Crystal, Space group, Theory, Result, experimental value
Co1 Ni1 Rh1, P21/m, DFT (r2SCAN), ρ × λ (worst axis) 11.7 ×10⁻¹⁶ Ω m²; transport spin polarization Pt 26 %, -
C1 Ru3 Sc1, Pm-3m, DFT (r2SCAN), N_3d(EF) of Sc in states/(eV·Sc atom) 0.28; N_4d(EF) of Ru in states/(eV·Ru atom) 0.56; N_2p(EF) of C in states/(eV·C atom) 0.041, -
Al1 Ca2 O6 Ta1, C2/m, DFT (r2SCAN), effective mass of electrons 1.20 m0, -
C8H5ClN2O6, P-1, r2SCAN+rVV10, V/N 10.8 A^3/atom, "volume 11.34 Å³/atom (93 K, diffraction)"